DFT results

| Crystal | Space group | Case | expt. | Functional | Result |
|---|---|---|---|---|---|
| SnTh | Fm3̄m | - | - | PBEsol with the coupling to phonons | electronic specific heat coefficient γ 1.67 mJ/(mol K²) |
| CuGeBO₄ | I4̄ | - | - | r2SCAN, averaged at 300 K | average hole effective mass 10.69 mₑ |
| CuGeI₃ | P6₃22 | - | - | r2SCAN+rVV10 | heat of formation -0.13 eV/atom |
| Al₂Ti | I4/mmm | - | Al2Ti (I41/amd): density 3.512 g/cm³ (X-ray density) | r²SCAN | ρ 3.53 g/cm^3; E_coh 4.23 eV/atom; DOS(EF) 0.441 per eV per atom |
| SnHgK₂Te₄ | I4̄2m | - | - | r2SCAN+rVV10 | ρ 5.58 g/cm^3; E_hull (compound itself excluded from the hull) -24 meV atom⁻¹; E_coh 2.70 eV/atom |
| TiCuRb₃O₄ | C2/m | - | - | r²SCAN | average volume per atom 23.1 A^3/atom |
| TiSb | P6/mmm | - | - | a learned potential, which relaxed it where DFT didn't | volume after relaxation with a machine-learning potential only 21.49 A^3/atom; MLIP formation energy of the MLIP-relaxed structure -0.481 eV/atom; energy above hull after MLIP-only relaxation 82 meV atom⁻¹ |
| TlNbS2 | P-6m2 | - | - | r2SCAN+rVV10, from the optical spectrum | ωp,intra 1.95 eV |
| Ba₂H₃Br | P3̄m1 | - | - | r²SCAN | ρ 4.53 g/cm^3; E_hull (compound itself excluded from the hull) -2 meV atom⁻¹; E_coh 3.23 eV/atom |
| SnGaCuSe₄ | I4̄ | - | - | r²SCAN | averaged effective mass of the heavier carrier type (electron or hole) 0.91 mₑ |
| ZnCaSi | P6₃/mmc | - | - | r²SCAN | ρ(300 K) 79.8 μΩ cm |
| FeLiK₃H₆ | R3̄m | - | - | r²SCAN | computed electronic band gap 0.32 eV |
| NaBiBr2F2 | Pmma | - | - | PBE+D3, averaged at 300 K | average hole effective mass 2.38 mₑ |
| CaSiH | R3̄m | - | - | linear response in PBEsol | electron-phonon coupling constant 0.30 |
| K₂O | Fm3̄m | - | volume 22.22 Å³/atom (diffraction) | HSE06+D3 | average volume per atom 20.2 A^3/atom |
| Na₁₃Mg₄C₈O₂₄Cl₅ | F23 | - | - | r2SCAN, of the electrons alone, at long wavelengths | refractive index (RI) 1.543; double refraction 0.000 |
| ZrHfN₂ | R3̄m | wavelength: 633, thickness: 10 | - | PBEsol | a* (redness/greenness) -3; b* 12; metric chroma (C*) 13; solar absorptance of a flat surface 12 %; T_vis (daylight, 10 nm thick film) 64 %; width of the hyperbolic energy window 0.00 eV |
| TaHfN₃ | Pmm2 | - | - | HSE06 | computed electronic band gap 0.00 eV |
| BiSBr | P3m1 | - | BiSBr (Pnma): volume 26.00 Å³/atom (diffraction) | r2SCAN+rVV10 | average volume per atom 29.8 A^3/atom |
| ThCa₂S₃ | P4/nmm | - | - | r2SCAN, for the best-conducting or the mean polarisation | ħω at interband Im ε = 1 (best-conducting or mean polarization) 0.33 eV; lowest plasmon energy (best-conducting or mean polarization) 1.92 eV |
| BiPbAgSe₃ | P3m1 | - | - | r2SCAN+rVV10 | magnetic moment 0.00 μB/atom |
| BaScO2(OH) | Pmc21 | - | - | r²SCAN | largest e33 over all crystal orientations 1.34 C/m²; highest longitudinal piezoelectric charge constant 15.1 pC/N; maximum longitudinal piezoelectric voltage coefficient 54.7 mV m/N; maximum shear piezoelectric coefficient 19.9 pC/N; dh 6.3 pC/N; max. k_t² 4.7 % |
| OsNiCaSi₂ | I4̄m2 | - | - | r2SCAN+rVV10 | magnetic moment 0.00 μB/atom |
| Hg₃Po₂Cl₂ | I2₁3 | - | - | r²SCAN | r2SCAN electronic dielectric constant 8.44 |